Ag2BiZnF8 [P2/m] by r²SCAN => Vzz(Zn) 5.30 ×10²¹ V/m², electric field gradient asymmetry η at the zinc nucleus 0.63, absolute value of eQV_zz/h at the zinc nucleus 15.6 MHz, position of the highest-frequency peak in the zinc NQR spectrum 4.39 MHz
Li4CrNbO6 [C2] by r²SCAN+U => magnetization M 0.00 μB per atom
monoclinic GdYO2(OH)2 [Pm] by r²SCAN => a-axis hole mass mh,a 1.2 m₀, hole mass along the b-axis 1.6 m₀, out-of-plane hole effective mass (⊥ ab) 14 m₀
tetragonal Co4Ni15Al [P4/mmm] by r²SCAN => magnetization M 0.90 μB per atom
V6WRu5 [Cmmm] by r²SCAN => local magnetic moment on W -0.27 μB
trigonal CaNbSbO6 [P-31c] by r²SCAN => Vzz(O) 6.06 ×10²¹ V/m², electric field gradient asymmetry η at the oxygen nucleus 0.38, absolute value of eQV_zz/h at the oxygen nucleus 3.75 MHz, position of the highest-frequency peak in the oxygen NQR spectrum 1.09 MHz
orthorhombic Sr2ZnAl2 [Immm] by r²SCAN => heat of formation -0.21 eV per atom
monoclinic Fe2P2O7 [C2/m] by HSE => maximum absolute local magnetic moment on Fe (atomic-sphere integration) 3.49 μB
tetragonal MgRuBi [I4/mmm] by r²SCAN => absorptive part ε2 of the interband dielectric function averaged from 800 to 2500 nm 11
orthorhombic VAl [Cmmm] by r²SCAN => Drude plasma energy ħΩ_p 3.19 eV, Fermi velocity vF (rms) 3.90 ×10⁵ m/s, resistivity–mean free path product (ρλ) 19.7 ×10⁻¹⁶ Ω m², ωp,min 2.46 eV, maximum Drude plasma frequency 3.63 eV, ρλ product along the best axis 15.4 ×10⁻¹⁶ Ω m²
CrPaTiO6 [P-31c] by r²SCAN+U => magnetization M 0.33 μB per atom
trigonal CaHfTeO6 [P-31c] by r²SCAN => electron band mass 0.72 m₀
hexagonal YbIr6Si4 [P-6m2] by r²SCAN => heat of formation -0.86 eV per atom
rhombohedral Cs2BiCu3F12 [R-3m] by r²SCAN+U => cesium 5p occupation number per atom 6.0, barycentre of the filled part of the Cs 5p band referenced to the valence band edge Ev -6.37 eV, bismuth 6s occupation number per atom 1.5, barycentre of the filled part of the Bi 6s band referenced to the valence band edge Ev -8.14 eV, bismuth 6p occupation number per atom 0.9, barycentre of the filled part of the Bi 6p band referenced to the valence band edge Ev -4.98 eV
tetragonal ErNi2Si2 [I4/mmm] by r²SCAN => single-crystal elastic constant C11 255 GPa, single-crystal elastic constant C12 77.9 GPa, single-crystal elastic constant C13 112 GPa, single-crystal elastic constant C33 248 GPa, single-crystal elastic constant C44 90.8 GPa, single-crystal elastic constant C66 60.1 GPa
NbRh2Zn [Pmmn] by r²SCAN => density of states at the Fermi level 0.57 per eV per atom
tetragonal YSc4Al5 [P4/mmm] by r²SCAN => bare intraband plasma frequency ħω_p 3.32 eV, unscreened plasma energy (minimum over polarisation directions) 2.88 eV, energy of the lowest-lying plasmon 14.33 eV, Q_LSP (−ε′/ε″) at 633 nm 0.05, absorptance averaged over the solar spectrum in the opaque limit 43 %, VLT (10 nm film) 17 %
BaCrO4 [P21/c] by r²SCAN => volume per atom 16.2 Å^3/atom; vs experiment: BaCrO4 (Pnma): volume = 15.38 Å³/atom (diffraction)
tetragonal Rb2TiBr5Cl [I4mm] by r²SCAN+rVV10 => absolute value of eQV_zz/h at the titanium nucleus 7.48 MHz, position of the highest-frequency peak in the titanium NQR spectrum 1.60 MHz, Vzz(Cl) 7.00 ×10²¹ V/m², electric field gradient asymmetry η at the chlorine nucleus 0.00, absolute value of eQV_zz/h at the chlorine nucleus 13.8 MHz, position of the highest-frequency peak in the chlorine NQR spectrum 6.91 MHz
monoclinic K3VCl7 [Cm] by r²SCAN+U+rVV10 => average net Bader charge per K atom 0.87 e, average net Bader charge per V atom 1.95 e, average net Bader charge per Cl atom -0.65 e
Mg2CdTeSe2 [Cmc21] by r²SCAN+rVV10 => average net Bader charge per Mg atom 1.64 e, average net Bader charge per Cd atom 0.73 e, average net Bader charge per Te atom -1.10 e, average net Bader charge per Se atom -1.45 e
tetragonal Cs3Ca2Br7 [I4/mmm] by r²SCAN+rVV10 shifted to the HSE06 gap => ordinary refractive index at 589 nm 1.73, index of refraction along c at a wavelength of 589 nm 1.74
monoclinic BaTa2O6 [C2/m] by r²SCAN => avg. Bader vol. (Ba) 25.3 Å³, avg. Bader vol. (Ta) 9.6 Å³, avg. Bader vol. (O) 16.1 Å³
trigonal CsBiHgBr6 [P312] by r²SCAN+rVV10 => cesium 5p occupation number per atom 6.0, barycentre of the filled part of the Cs 5p band referenced to the valence band edge Ev -6.55 eV, bismuth 6s occupation number per atom 2.0, barycentre of the filled part of the Bi 6s band referenced to the valence band edge Ev -9.09 eV, bismuth 6p occupation number per atom 2.0, mercury 5d occupation number per atom 10